Computed values

- FeSi-type ruthenium monosilicide in P213: DFT-LDA VRH shear modulus G 111.8 GPa, E_VRH 290.3 GPa, elastic stiffness constant C11 339.6 GPa, elastic stiffness constant C12 190.0 GPa, elastic stiffness constant C44 146.4 GPa
- Ga2AlSb3 in P3m1: GGA-PBE VRH shear modulus G 27.61 GPa, E_VRH 68.63 GPa, elastic stiffness constant C11 85.11 GPa, elastic stiffness constant C12 26.34 GPa, elastic stiffness constant C13 20.93 GPa, elastic stiffness constant C33 93.74 GPa
- zinc-blende Si0.5Ge0.5 in F-43m: Tersoff (force field) VRH shear modulus G 56.96 GPa, E_VRH 140.1 GPa, total energy with respect to the R-3m structure 2.24 meV/atom
- 3C-gallium(III) phosphide: PW91 VRH shear modulus G 49.46 GPa, E_VRH 122.9 GPa, elastic stiffness constant C11 125.9 GPa, elastic stiffness constant C12 56.07 GPa, elastic stiffness constant C44 62.48 GPa, Poisson's ratio (Voigt–Reuss–Hill average) 0.242; vs lab value: shear modulus = 55.3 GPa (isotropic average of measured elastic constants), Young's modulus = 142.9 GPa (zincblende, isotropic polycrystal average), C11 = 140.5 GPa (298 K), C12 = 62.53 GPa (zincblende, single crystal, 300 K, n-type, 1-8e16 cm-3), C44 = 70.5 GPa (cubic, single crystal), Poisson's ratio = 0.31 (single crystal)